Calculated properties

compound & symmetry & theory & result & experimental value \\
\hline
AlAs$_5$In$_4$NSc & P3m1 & PBEsol & density ρ 5.115 g cm⁻³; mean NN distance 2.442 angstrom; cell parameter a 4.118 angstrom; unit-cell parameter c 20.33 angstrom; mean nearest-neighbour distance of N 1.862 angstrom; mean nearest-neighbour distance of As 2.567 angstrom & - \\
MnP-type PdSi & - & PBEsol & density ρ 7.653 g cm⁻³; mean NN distance 2.436 angstrom; cell parameter a 5.593 angstrom; unit-cell edge length b 3.424 angstrom; unit-cell parameter c 6.095 angstrom; mean interatomic distance between silicon and its 8 nearest neighbouring atoms 2.569 angstrom & density 7.69 g/cm³, a = 5.617, b = 3.391, c = 6.153 Å (diffraction, on the paper's own axes) \\
magnesium cadmium zinc oxide MgCd$_2$Zn$_3$O$_6$ & C2 & PBE & density ρ 5.482 g cm⁻³; mean NN distance 2.032 angstrom; cell parameter a 10.67 angstrom; unit-cell edge length b 4.787 angstrom; unit-cell parameter c 6.759 angstrom; lattice parameter β (conventional cell) 108.2 ° & - \\
BaKNaO$_4$Sn & P$\bar{1}$ & PBEsol & density ρ 4.782 g cm⁻³; mean NN distance 2.256 angstrom; cell parameter a 6.229 angstrom; unit-cell edge length b 6.848 angstrom; unit-cell parameter c 7.370 angstrom; mean interatomic distance between potassium and its 5 nearest neighbouring atoms 2.634 angstrom & - \\
InB2Al3N6 & P1 & PBE & density ρ 4.069 g cm⁻³; mean NN distance 1.687 angstrom; cell parameter a 3.216 angstrom; unit-cell edge length b 4.737 angstrom; unit-cell parameter c 8.176 angstrom; mean interatomic distance between boron and its 4 nearest neighbouring atoms 1.777 angstrom & - \\
CoNiSi4 & P4/mmm & PBE & density ρ 4.898 g cm⁻³; mean NN distance 2.322 angstrom; mean interatomic distance between nickel and its 8 nearest neighbouring atoms 2.344 angstrom; mean interatomic distance between cobalt and its 8 nearest neighbouring atoms 2.317 angstrom & - \\
AsMg$_6$P$_2$Sb & C2/m & PBEsol & density ρ 2.873 g cm⁻³; mean NN distance 2.610 angstrom; cell parameter a 8.421 angstrom; unit-cell edge length b 9.022 angstrom; unit-cell parameter c 6.167 angstrom; lattice parameter β (conventional cell) 93.58 ° & - \\
Hf4S5Se2Te & Cm & PBE & density ρ 6.391 g cm⁻³; mean NN distance 2.604 angstrom; cell parameter a 12.86 angstrom; unit-cell edge length b 7.544 angstrom; unit-cell parameter c 7.506 angstrom; lattice parameter β (conventional cell) 124.2 ° & - \\
Cd$_3$Se$_3$TeZn & R3m & PBE & density ρ 5.367 g cm⁻³; mean NN distance 2.601 angstrom; cell parameter a 8.738 angstrom; unit-cell parameter c 10.77 angstrom; mean interatomic distance between selenium and its 4 nearest neighbouring atoms 2.654 angstrom; mean interatomic distance between tellurium and its 4 nearest neighbouring atoms 2.773 angstrom & - \\
copper gallium iodide CuGaI$_4$ & C2/m & PBE+D3(BJ) & density ρ 5.805 g cm⁻³; mean NN distance 2.805 angstrom; cell parameter a 13.52 angstrom; unit-cell edge length b 3.977 angstrom; unit-cell parameter c 6.915 angstrom; lattice parameter β (conventional cell) 99.44 ° & - \\
CaLa$_3$ intermetallic & Pm$\bar{3}$m & PBE & density ρ 4.997 g cm⁻³; mean NN distance 3.772 angstrom; cell parameter a 5.334 angstrom; mean interatomic distance between calcium and its 12 nearest neighbouring atoms 3.772 angstrom; mean interatomic distance between lanthanum and its 12 nearest neighbouring atoms 3.772 angstrom & - \\
NaLiGeTeO6 & R3 & PBEsol & density ρ 4.576 g cm⁻³; mean NN distance 1.959 angstrom; cell parameter a 5.088 angstrom; mean interatomic distance between sodium and its 6 nearest neighbouring atoms 2.394 angstrom & - \\
Al$_3$AsInP$_3$ & Amm2 & PBEsol & density ρ 3.398 g cm⁻³; mean NN distance 2.412 angstrom; cell parameter a 3.972 angstrom; unit-cell edge length b 7.968 angstrom; unit-cell parameter c 11.23 angstrom; mean interatomic distance between indium and its 4 nearest neighbouring atoms 2.528 angstrom & - \\
hafnium zirconium nitride HfZr$_3$N$_4$ & Pm$\bar{3}$m & PBE & density ρ 8.745 g cm⁻³; mean NN distance 2.293 angstrom; cell parameter a 4.587 angstrom; mean interatomic distance between hafnium and its 6 nearest neighbouring atoms 2.293 angstrom; mean interatomic distance between zirconium and its 6 nearest neighbouring atoms 2.293 angstrom & - \\
vanadium niobium oxide VNbO$_5$ & P1 & PBE & density ρ 3.926 g cm⁻³; mean NN distance 1.770 angstrom; mean interatomic distance between vanadium and its 6 nearest neighbouring atoms 1.971 angstrom & - \\
AsSb$_3$Sc$_4$Se$_8$Te$_4$ & R3m & r²SCAN+D3(BJ) & density ρ 5.493 g cm⁻³; mean NN distance 2.741 angstrom; cell parameter a 7.972 angstrom; unit-cell parameter c 29.04 angstrom; mean interatomic distance between antimony and its 6 nearest neighbouring atoms 2.903 angstrom; mean interatomic distance between arsenic and its 6 nearest neighbouring atoms 2.839 angstrom & - \\